Computed values

Compound; Symmetry; System; Method; Remark; Result; experimental value
o-diphosphorus pentoxide; -; -; PBE; doubtful: it includes the strain energy of another functional's geometry; E_form -1.86 eV atom⁻¹; formation enthalpy = -3096 kJ/mol for P4O10 (orthorhombic, 298 K)
TiSiC2; P63mc; -; PBEsol; -; E_form -0.07 eV atom⁻¹; -
RbOs2O6; Fd-3m; on the lattice of KOs2O6; PBEsol; -; density of states N(E) averaged over approximately E_F ± 0.4 eV 0.582 states/eV per atom; -
AlB3P4; Imm2; -; rVV10; -; theoretical band-gap energy 0.58 eV; -
SnCuNi2; F-43m; -; PET-OMat-S (machine-learned potential); -; atomic volume 13.4 Å³ per atom; SnCuNi2 (Fm-3m): volume = 13.05 Å³/atom (diffraction)
ordered Zn0.5Cd0.5SnO3; R3; uniaxial [0001] strain of +1.2%; PBE; -; "elastic strain energy 0.534 meV atom⁻¹; tension-positive uniaxial stress 1.539 GPa"; -
VAg4O4; I-4; -; r2SCAN; doubtful: it includes the strain energy of another functional's geometry; E_form -1.09 eV atom⁻¹; -
MgSe (magnesium selenide); P63mc; -; MACE-MPA-0+D3(BJ) (machine-learned potential); -; atomic volume 26.1 Å³ per atom; -
LiFeN; P63mc; -1.5% uniaxial strain along [0001]; MACE-MPA-0 (machine-learned potential); "doubtful: it relaxed to a cell whose proportions differ from the given one's by over 8%; without LO-TO splitting"; highest-frequency Γ mode without LO–TO splitting 440 1/cm; -
W2As3; C2/m; +1.6% uniaxial strain along [100]; PET-OMat-S (machine-learned potential); -; atomic volume 17.9 Å³ per atom; -
WSiC2; P-4m2; -; SCAN; -; "electronic density of states at the Fermi level N(E_F) 0.686 states/eV per atom; mean Fermi velocity ⟨v_F⟩ 4.089 10⁵ m/s"; -
ZnAgCa; C2/m; -1.5% equibiaxial strain in (001); WC; -; "density of states N(E) averaged over approximately E_F ± 0.2 eV 0.549 states/eV per atom; elastic strain energy 3.450 meV atom⁻¹; mean in-plane stress σ_∥ (positive = tensile) -1.699 GPa"; -
YGe2SbTe5; P3m1; +1.5% biaxial strain parallel to (0001), zero out-of-plane strain; HSE06@PBE; -; theoretical band-gap energy 0.77 eV; -
ordered MgSn0.5Si0.5O3; Cm; -; PBEsol; doubtful; m_h* (harmonic average over directions) 3.548 m_0; -
Cu3Ni2; C2/m; uniaxial [100] strain of -3%; PBEsol; -; theoretical band-gap energy 0.00 eV; -
ordered LiTa0.5Nb0.5O3; R-3; +3% biaxial strain parallel to (0001), zero out-of-plane strain; r2SCAN; -; theoretical lowest direct band-gap energy E_dir 3.149 eV; -